First-principles data

Rb3PtVO4 (space group Cmcm)
functional: PBE+U
lattice parameter a: 6.483 angstrom
cell parameter along the b axis: 10.22 angstrom
unit-cell parameter c: 11.03 angstrom

WHfTe4 (space group P3m1), at 2 GPa
functional: rev-vdW-DF2
volume: 26.4 Å^3/atom

Ba2TiTaO6 (space group P4/mmm)
functional: DFT (r2SCAN)
D(E) averaged from about 0.2 eV below to about 0.2 eV above EF: 0.233 states/eV per atom

rock-salt MgS
functional: r2SCAN+D3(BJ)-ATM
remark: without LO-TO splitting
ω_max(Γ): 247 cm⁻¹
experiment: highest zone-centre phonon 240 cm⁻¹ (infrared spectroscopy)

Mn2SWO7 (space group P2_1)
functional: PBE+U
volume: 15.4 Å^3/atom

InAl2Sb3 (space group P3m1), under uniaxial strain of +0.5% in the [0001] direction
functional: GLLB-SC
calculated energy band gap: 1.42 eV

Se (space group Pm-3m)
functional: revPBE
D(E) averaged from about 0.2 eV below to about 0.2 eV above EF: 0.477 states/eV per atom
mean magnitude of the group velocity on the Fermi surface: 16.30 10⁵ m/s

RbV2O5 (space group Pmmn)
functional: DFT (PBEsol)
ρ_calc: 3.611 g cm⁻³
average nearest-neighbor distance: 1.870 angstrom
lattice parameter a: 3.659 angstrom
cell parameter along the b axis: 11.07 angstrom
unit-cell parameter c: 6.073 angstrom
avg. NN distance at the Rb site (8 neighbors): 2.948 angstrom

Li2S (space group Fm-3m), with the lattice vectors of Li2Se
functional: PBE+D3(BJ)
electron effective mass m*: 0.42 m₀

InGaO3 (space group Cm), under uniaxial strain of +2% in the [001] direction
functional: PBE0@PBE
calculated energy band gap: 3.41 eV
experiment: unstrained InGaO3 (β-Ga2O3 type, C2/m): band gap 3.3 eV (approximate)

ordered GaTe0.25Se0.5S0.25 (space group Cm)
functional: DFT (PBE)
remark: doubtful
electron effective mass m*: 0.20 m₀

NiI2 (space group C2/m), under uniaxial strain of -2.4% in the [100] direction
functional: rVV10
largest local magnetic moment (spin contribution): 1.247 μB
energy relative to the unstrained structure: 3.365 meV per atom
uniaxial stress (tension positive): -1.530 GPa
experiment: unstrained NiI2 (C2/m): ordered moment 1.6 μB (for Ni, 4.2 K)

VSi (space group Cmmm)
functional: DFT (PBE)
volume: 13.0 Å^3/atom

Fe3Sb (space group Pm-3m)
functional: PET-OMat-S (machine-learned potential)
lowest Γ-point phonon frequency excluding acoustic modes (imaginary reported as negative): 126.9 cm⁻¹

ordered Ge0.5Si0.5O2 (space group C2)
functional: DFT (PBEsol)
volume: 15.6 Å^3/atom

WMoTe4 (space group Pm)
functional: DFT (PBE)
D(E) averaged from about 0.4 eV below to about 0.4 eV above EF: 0.337 states/eV per atom

Hg2BiBr (space group P3m1)
functional: PBEsol+D3(BJ)
D(E) averaged from about 0.2 eV below to about 0.2 eV above EF: 0.475 states/eV per atom
mean magnitude of the group velocity on the Fermi surface: 5.667 10⁵ m/s

Sn2OF2 (space group C2/m)
functional: DFT (LDA)
mh* (harmonic average over directions): 0.639 m₀

HfTi3O8 (space group Cmmm), +1.5% biaxial strain in the (010) plane
functional: WC
remark: doubtful
electron effective mass m*: 1.04 m₀

CdCl2 (space group P-3m1)
functional: r2SCAN0
calculated energy band gap: 5.97 eV
experiment: CdCl2 (phase not stated): band gap 6.7 eV (35 K, approximate, onset of interband transition above exciton peak, reflectance)

Sn6C5Ge (space group P3m1)
functional: DFT (LDA)
volume: 16.8 Å^3/atom

CSi11 (space group R3)
functional: DFT (LDA)
G_VRH: 69.92 GPa
Young's modulus (Voigt–Reuss–Hill average): 171.9 GPa
c11: 209.8 GPa
c12: 59.73 GPa
c13: 41.02 GPa

SnC7 (space group P-43m)
functional: DFT (PBE)
remark: without LO-TO splitting
ω_max(Γ): 1153 cm⁻¹

Zr2CN (space group P4/mmm), +3% biaxial strain in the (100) plane
functional: DFT (r2SCAN)
remark: without LO-TO splitting
ω_max(Γ): 494 cm⁻¹